At the DFT-PBEsol level, the (0 0 1) surface of PdSe₂ (space group Pa3̄, #205) (film thickness 12.4 Å) (remark: doubtful: it includes the strain energy of another functional's geometry) shows a surface energy of 0.53 J/m².

According to DFT-PBEsol, the (1 1 0) surface of ordered Hf₀.₅Ti₀.₅N (space group P4/mmm, #123) (film thickness 4.4 Å) has a surface energy of 1.63 J/m².

At the MACE-MPA-0 (machine-learned potential) level, ZnInAlO₄ (space group Imma, #74) shows an elastic Debye temperature of 535.3 K.

As measured, bulk CdGeAs2 (I-42d) has a band gap of 0.57 eV. According to DFT-r2SCAN, the (1 1 0) surface of chalcopyrite CdGeAs₂ (film thickness 6.3 Å) has a calculated smallest direct gap of 0.699 eV.

At the DFT-r2SCAN level, the (112̄0) surface of ScIn₃C₃ (space group P6̄m2, #187) (film thickness 5.7 Å) shows an electron affinity of 4.43 eV.

According to revPBE+D3(BJ), the (112̄0) surface of InAlO₃ (space group R3c, #161) (film thickness 10.2 Å) has an ionization potential of 6.35 eV.

At the BLYP+D3(BJ) level, In₆Al₂P₆SbAs (space group Cm, #8) shows a mean electron effective mass of 0.07 electron masses.

At the LDA+U level, Ca₂TiSnO₆ (space group I4/m, #87) (remark: doubtful) shows a hole mass (harmonic mean over directions) of 2.197 m_e.

According to DFT-PBE, the (1 0 0) surface of Li₂AgSb (space group Cmcm, #63) (film thickness 8.1 Å) has an electron affinity of 2.99 eV.

At the r2SCAN+rVV10 level, an isolated sheet of SnSb₂Te₄ (space group R3̄m, #166) (2 ML) shows an electron affinity of 4.28 eV.

At the PET-MAD-S 1.6 (machine-learned potential) level, the (11-20) surface of Ga2AlSb3 (space group P3m1) (8.8 Å film) shows a surface energy of 0.60 J/m².

According to PET-OMat-S (machine-learned potential), the (0 0 1) surface of IrO₂ (space group P4₂/mnm, #136) (film thickness 9.5 Å) has a surface energy of 2.22 J/m².

At the DFT-PBE level, a neutral O vacancy (site 3 of 3) in Li2AgAl3O6 (space group C2/m) (36-atom cell) shows a calculated widest gap near the Fermi level of 1.457 eV and a calculated gap between filled and empty levels of 1.457 eV.

At the PBE+D3(BJ) level, an isolated sheet of ordered Zr₀.₅Ti₀.₅Te₂ (space group P2/m, #10) (1L nanosheet) shows a cleavage energy of 0.60 J/m².

At the DFT-PBE level, a neutral Cd-on-Hg antisite in Cd2HgS2Se (space group P3m1) (24-atom cell) shows a mean outward shift of the defect site's first shell of neighbours of -0.029 Å and a largest shift of a host atom of 0.034 Å.

According to DFT-PBE, As substituting for S (site 4 of 4) in SrB4S7 (space group Pmn21) (7.14% As) has a net spin moment of the cell of 1 μB and a largest spin moment on one atom of 0.288 μB.

In experiments on CaCd2P2 (P-3m1), the band gap is 1.58 eV (powder, photoluminescence). According to DFT-PBE, CaCd₂P₂ (space group P3̄m1, #164) has a calculated band gap of 0.82 eV.

At the DFT-PBE level, Hf₈C₅N (space group C222, #21) shows a volume of 14.1 Å³ per atom.

At the DFT-r2SCAN level, Se substituting for P in Ga3NPAs (space group P3m1) (1 in 4) shows a density of states within about 0.4 eV of the Fermi level of 0.071 states/eV per atom.

According to DFT-PBEsol, Sc on the Ti site (Sc_Ti) (next to 4 Mo, 6 Si and 2 Ti) in Ti₂WMoSi₄ (space group Pmm2, #25) (1 out of 8) has a density of states within about 0.4 eV of the Fermi level of 0.472 states/eV per atom.

According to vdW-DF-cx, TaSiC₂ (space group P3m1, #156) (remark: doubtful) has a density of states within about 0.4 eV of the Fermi level of 0.404 states/eV per atom.

At the PET-OMat-S (machine-learned potential) level, MnSiSb2 (space group P3m1) shows an elastic constant C44 of 4.37 GPa.

According to DFT (LDA), the (112̄0) surface of BaSrPI (space group R3m, #160) (film thickness 6.9 Å) (remark: doubtful: it includes the strain energy of another functional's geometry) has a surface energy of 0.71 J/m².

At the DFT-PBE level, a neutral Se vacancy in wurtzite ZnSe (space group P63mc) (under +2% of biaxial strain in the (0001) plane, 36-atom cell, Se-rich) shows a formation energy of 3.39 eV.